## La2Li5N4Ni2 (I4/mmm)
DFT-PBE results
volume: 15.2 Å³ per atom

## B2GdRu3 (P6/mmm)
DFT-PBE results
volume: 13.3 Å³ per atom
experiment: volume = 13.17 Å³/atom (diffraction)

## Ba2O6OsSc (Fm-3m)
hybrid DFT (HSE06) results
volume: 13.5 Å³ per atom

## KNbSe2 (P63/mmc)
HSEsol results
volume: 21.9 Å³ per atom
experiment: volume = 22.34 Å³/atom (diffraction)

## Mn3O6Sb (R3)
r2SCAN+U results
volume: 11.4 Å³ per atom

## AlNi6Ta (P6_3/mmc)
DFT (r2SCAN) results
volume: 11.4 Å³ per atom

## I6TaV (P-31m)
r2SCAN+rVV10 results
volume: 35.7 Å³ per atom

## Cs4P4Pb3S15 (P1)
DFT (r2SCAN) results
volume: 30.4 Å³ per atom

## Au2Ho (I4/mmm)
DFT (r2SCAN) results
volume: 20.5 Å³ per atom
experiment: volume = 20.15 Å³/atom (diffraction)

## Si3B18As8Se (P321)
r2SCAN+rVV10 results
volume: 13.9 Å³ per atom

## LaO4Sb (C2/c)
DFT (r2SCAN) results
volume: 14.0 Å³ per atom

## Br4MnW (P1)
r2SCAN+U+rVV10 results
volume: 30.1 Å³ per atom

## CsFe(SO4)2 (P-3)
r2SCANh results
volume: 15.3 Å³ per atom

## BaUO3 (Imma)
DFT (r2SCAN) results
volume: 17.2 Å³ per atom

## Cr5O12 (Pbcn)
r2SCAN+U results
volume: 11.9 Å³ per atom

## Rh2Te3 (Pbcn)
DFT-PBE results
volume: 22.7 Å³ per atom

## Ca3Co3Fe2O12 (Ia-3d)
r2SCAN+U results
volume: 11.7 Å³ per atom

## Ba7Al13 (P-3m1)
DFT (r2SCAN) results
volume: 27.3 Å³ per atom
experiment: volume = 27.82 Å³/atom (293 K, diffraction)

## Hg(NO3)2 (P21/c)
r2SCAN+rVV10 results
volume: 12.2 Å³ per atom

## ClO2Tl (P-42_1m)
r2SCAN+rVV10 results
volume: 17.8 Å³ per atom

## CoAuF8 (C2/m)
r2SCAN+U results
volume: 13.1 Å³ per atom

## IrMn2 (Pnma)
DFT (r2SCAN) results
volume: 13.9 Å³ per atom

## Cu2Sc2Si3Zr (Cmcm)
DFT-PBE results
volume: 16.3 Å³ per atom

## orthorhombic BFe3 (Pnma)
DFT-PBE results
volume: 9.8 Å³ per atom

## Br3RbSr (Pm-3m)
r2SCAN+rVV10 results
volume: 41.0 Å³ per atom

## FeRhO4 (I41md)
r2SCAN+U results
volume: 10.2 Å³ per atom

## F5KTi (C222_1)
DFT-PBE results
volume: 17.4 Å³ per atom

## F2PdXe2 (I4/mmm)
DFT (r2SCAN) results
volume: 33.2 Å³ per atom

## LuNi2P2Sc (Pmn2_1)
DFT (r2SCAN) results
volume: 14.4 Å³ per atom

## Cs2HgSn (P-62m)
r2SCAN+rVV10 results
volume: 48.5 Å³ per atom

## As2Cd2Ra (Pnma)
HSEsol results
volume: 27.1 Å³ per atom

## KCr3F9 (C2/c)
r2SCAN+U results
volume: 13.0 Å³ per atom